Computed values

| Compound | Symmetry | Case | Functional | Remark | Calculated VBM–CBM gap [eV] | lab value |
|---|---|---|---|---|---|---|
| strontium magnesium palladium phosphide (Sr₇Mg₁₆PdP₁₆) | Cm, no. 8 | spin polarisation off | r2SCANh | - | 0.2 | - |
| CaTiTeO₆ | P312, no. 149 | - | HSEsol | - | 4.4 | - |
| magnesium tantalum nitride (MgTaN₂) | I4₁/amd, no. 141 | - | HSE | - | 0.0 | - |
| indium niobium oxide (InNb₃O₉) | P2₁, no. 4 | - | DD-RSH-CAM with spin-orbit coupling | - | 5.2 | - |
| TlMgBr3 | Cmcm | - | HSE | - | 4.2 | - |
| potassium niobium fluoride (K₂Nb₃F₉) | C2/m, no. 12 | - | DD-r2SCANH with spin-orbit coupling | - | 3.7 | - |
| HgTeSe₂ | C2/m, no. 12 | - | HSE | - | 0.9 | - |
| scandium tin telluride (ScSnTe₃) | P2₁/m, no. 11 | - | r2SCAN+rVV10 | - | 0.0 | - |
| MgIn2Te4 | I-4 | - | DD-r2SCANH with spin-orbit coupling | - | 2.0 | - |
| technetium arsenide (TcAs₄) | P1̄, no. 2 | - | r²SCAN | - | 0.1 | - |
| ZnPSeS₂ | C2/m, no. 12 | - | HSE | - | 2.8 | - |
| mercury cadmium oxide (HgCd₂O₃) | C2/m, no. 12 | - | HSE | - | 1.4 | - |
| VBe₈Sn₃Si₄P₁₆ | I4̄, no. 82 | - | HSE | - | 0.9 | - |
| Pt15Sc16VO56 | R-3m | - | HSE | - | 3.2 | - |
| ordered Mg₁.₈₇₅Cd₀.₁₂₅C | F4̄3m, no. 216 | - | r2SCANh | - | 1.7 | - |
| Ca2ZnN2 | I4/mmm | - | HSEsol | - | 1.6 | band gap 1.6 eV (crystalline Ca2ZnN2, powder) |
| rhombohedral bismuth telluride | R3̄m, no. 166 | - | HSE | - | 0.7 | band gap 0.15 eV (tellurobismuthite) |
| ordered LiTe₀.₅S₁.₅ | P2₁/c, no. 14 | - | DD-RSH-CAM with spin-orbit coupling | - | 1.8 | band gap 1.95 eV (powder, diffuse reflectance) |
| barium tin oxide (BaSnO₂) | P2₁/c, no. 14 | - | r2SCANh | - | 2.3 | - |
| IrCuGe₂₄Si₃₂P₆ | P1, no. 1 | - | HSE | - | 0.3 | - |
| ordered MgSe₀.₂S₀.₈ | R3̄m, no. 166 | - | HSE | - | 3.0 | - |
| Pr₂NBrCl₂ | Ibam, no. 72 | - | HSE | 4f levels left out | 4.1 | - |
| palladium silver telluride (Pd₆Ag₃Te) | P2₁/m, no. 11 | - | r²SCAN | - | 0.0 | - |
| mercury cadmium zinc telluride (Hg₂Cd₂ZnTe₅) | I4̄m2, no. 119 | - | HSE | - | 0.9 | - |
| Cu10Hg3Cd2Sn5S20 | C2 | - | HSE | - | 0.8 | - |
| Ag2ZnSnTeS3 | Cm | - | r2SCAN+rVV10 | - | 0.3 | - |
| Cu2InGaS4 | I-42m | - | HSE | - | 1.4 | - |
| magnesium gold titanium oxide (Mg₄AuTi₅O₁₆) | P1, no. 1 | - | HSE | - | 1.9 | - |
| SmMoO₄Cl | C2/m, no. 12 | - | HSE | 4f levels left out | 3.9 | - |
| Ag₂HgGeSe₄ | Pmn2₁, no. 31 | - | HSE | - | 0.6 | - |
| MnIr8 | I4/mmm | - | r²SCAN | - | 0.0 | - |
| Ba2W2N5 | P21/c | - | HSE06+D3 | - | 0.0 | - |